DFT results

Task: estimate the r2SCAN result for Pd7InBi2Te2 in I4/mmm.
Answer: interband ε2 at 3 eV 8.9 and interband ε2 at 5 eV 4.9

Task: estimate the r2SCAN+rVV10 result for KLuS2 in P6_3/mmc.
Answer: calculated direct gap Eg^dir 3.48 eV

Task: estimate the r2SCAN result for YbPtIn in P-62m.
Answer: interband ε2 at 3 eV 11 and interband ε2 at 5 eV 6.1

Task: estimate the r2SCAN result for MnFeRu2 in P4/mmm.
Answer: N(EF) 0.71 per eV per atom

Q: What does r2SCAN+U+rVV10 shifted to the HSE06 gap give for Rb3AgMn2Br8 in P-3m1?
A: The refractive index at 589 nm (E ⊥ c) is 1.79 and the refractive index at 589 nm for light polarized along c is 1.83.

Q: What does r2SCAN give for Ca2MnRhO6 in C2/m?
A: The mean Mn spin magnetic moment including the spin polarization it induces is 3.99 μ_B.

Task: estimate the r2SCAN+rVV10 result for SrH2Cl2 in C2/m.
Answer: mh* (DOS) 4.9 m_e, valence band effective density of states Nv at room temperature 2.7e+20 cm^-3 and ΔE(VB1–VB2) 0.22 eV

Q: What does r2SCAN+U give for Rb4LiPu3O12 in I4/m?
A: The mean atoms-in-molecules (AIM) charge on Rb is 0.86 e, the mean atoms-in-molecules (AIM) charge on Li is 0.94 e, the mean atoms-in-molecules (AIM) charge on Pu is 2.71 e and the mean atoms-in-molecules (AIM) charge on O is -1.04 e.

Task: estimate the r2SCAN result for SrPtSi3 in I4mm (remark: metallic, and in good metals electrons carry most of the heat).
Answer: electronic contribution to the thermal conductivity at room temperature (Wiedemann–Franz law) 32 W/m·K, Pugh ratio (K/G) 1.83, speed of longitudinal sound waves 5.28 km/s, S-wave velocity VS 2.97 km/s, mean acoustic wave velocity 3.30 km/s, Debye characteristic temperature 372 K and minimal lattice thermal conductivity (k_min) 0.89 W/m·K
In experiments on it, the Debye temperature is 343 K (polycrystal, calorimetric, low-temperature heat capacity).

Task: estimate the r2SCAN result for Zr6Co2N in P2_1/c.
Answer: shortest Zr–N bond length 2.24 Å and shortest Zr–Co bond length 2.52 Å

Task: estimate the r2SCAN result for Na2Ag3Zn in R-3m.
Answer: main component Vzz of the EFG tensor at Na -0.07 ×10²¹ V/m², asymmetry parameter of the electric field gradient at Na 0.00, modulus of the sodium nuclear quadrupole coupling e²Qq/h 0.167 MHz, frequency of the uppermost Na NQR line 0.084 MHz, main component Vzz of the EFG tensor at Ag -10.3 ×10²¹ V/m² and asymmetry parameter of the electric field gradient at Ag 0.20

Task: estimate the r2SCAN result for Ag6ZnSn in Amm2.
Answer: mean atoms-in-molecules (AIM) charge on Ag -0.08 e, mean atoms-in-molecules (AIM) charge on Zn 0.28 e and mean atoms-in-molecules (AIM) charge on Sn 0.23 e